* tetragonal WMoN in I41md, #109: GGA-PBEsol a-axis lattice constant 4.238 Å, length of lattice vector c 7.920 Å, calculated density 13.72 g/cm3, ⟨dNN⟩ 2.088 Å, shortest interatomic distance 2.087 Å
* monoclinic RhSi (rhodium silicide) in P21/c, #14: GGA-PBE a-axis lattice constant 4.608 Å, b-axis lattice constant 4.596 Å, length of lattice vector c 5.613 Å, calculated density 8.093 g/cm3, ⟨dNN⟩ 2.421 Å, lattice angle β of the conventional cell 115.3 deg [lab value: a = 4.589, b = 4.573, c = 5.524 Å (powder, on the paper's own axes); RhSi (cubic, P213): density = 8.513 g/cm³]
* hexagonal Mo3InTe3 in P63/m, #176: GGA-PBE a-axis lattice constant 9.637 Å, length of lattice vector c 4.604 Å, calculated density 7.044 g/cm3, ⟨dNN⟩ 2.869 Å, shortest interatomic distance 2.653 Å [lab value: a = 9.326, c = 4.59 Å (Tl2Mo6Se6 type, powder, X-ray diffraction)]
* NiSi3P4 in I-42m, Co substituting for Ni, 1 in 4: GGA-PBEsol a-axis lattice constant 5.149 Å, length of lattice vector c 10.39 Å, average distance from the dopant site to its 4 nearest neighbors 2.110 Å, lattice volume change on a per-atom basis -0.151 %
* orthorhombic AgCu5Sn2 in Pmm2, #25, indium replacing silver (In_Ag), 1 in 4: r²SCAN a-axis lattice constant 4.280 Å, b-axis lattice constant 5.833 Å, length of lattice vector c 4.867 Å, average distance from the dopant site to its 12 nearest neighbors 2.920 Å, lattice volume change on a per-atom basis 1.845 %
* monoclinic ordered Mg0.25Cd0.25Zn0.5Te in Cm, #8: GGA-PBE a-axis lattice constant 14.91 Å, b-axis lattice constant 4.495 Å, length of lattice vector c 7.834 Å, calculated density 4.994 g/cm3, ⟨dNN⟩ 2.718 Å, lattice angle β of the conventional cell 99.83 deg
* trigonal In4Ga2NSb5 in P3m1, #156: GGA-PBEsol a-axis lattice constant 4.337 Å, length of lattice vector c 21.52 Å, calculated density 5.787 g/cm3, ⟨dNN⟩ 2.566 Å, average distance from N to its 4 nearest neighbors 2.385 Å
* MgLa6Al in P4/mmm, Pb substituting for Mg, 1 in 4: GGA-PBEsol a-axis lattice constant 4.945 Å, length of lattice vector c 9.909 Å, average distance from the dopant site to its 12 nearest neighbors 3.507 Å, lattice volume change on a per-atom basis -0.197 %
* L12 PtNi3: GGA-PBE a-axis lattice constant 3.653 Å [lab value: a = 3.67 Å (cP4)]
* tetragonal ordered Cd0.5Hg0.25Zn0.25Te in I-4, #82: GGA-PBE a-axis lattice constant 6.524 Å, length of lattice vector c 13.00 Å
* cubic Al16GeP15 in I-43m, #217: GGA-PBE a-axis lattice constant 11.06 Å
* monoclinic Hf3NbN4 in C2/m, #12: GGA-PBEsol a-axis lattice constant 10.44 Å, b-axis lattice constant 3.150 Å, length of lattice vector c 5.510 Å, lattice angle β of the conventional cell 100.4 deg
* Sc2Te3 (scandium(III) telluride), isolated sheet: GGA-PBEsol a-axis lattice constant 4.067 Å, separation of the outermost nuclei along the surface normal 6.841 Å
* monoclinic ordered Ga1.5Al0.5NP in Cm, #8, sulfur replacing nitrogen (S_N) (next to 4 Ga), 1 in 8: r²SCAN a-axis lattice constant 11.74 Å, b-axis lattice constant 3.600 Å, length of lattice vector c 6.129 Å, average distance from the dopant site to its 4 nearest neighbors 2.395 Å, lattice volume change on a per-atom basis 4.015 %
* InGa2Al2As5 in Imm2, Fe substituting for Ga (site 2 of 2), 1 in 6: GGA-PBE a-axis lattice constant 4.116 Å, b-axis lattice constant 4.107 Å, length of lattice vector c 29.15 Å, average distance from the dopant site to its 4 nearest neighbors 2.429 Å, lattice volume change on a per-atom basis -0.441 %
* monoclinic ZnSnO2 in Pm, #6, nitrogen replacing oxygen (N_O) (3-fold site), 6.25% N: GGA-PBE a-axis lattice constant 3.572 Å, b-axis lattice constant 3.454 Å, length of lattice vector c 5.156 Å, average distance from the dopant site to its 3 nearest neighbors 2.065 Å, lattice volume change on a per-atom basis -1.194 %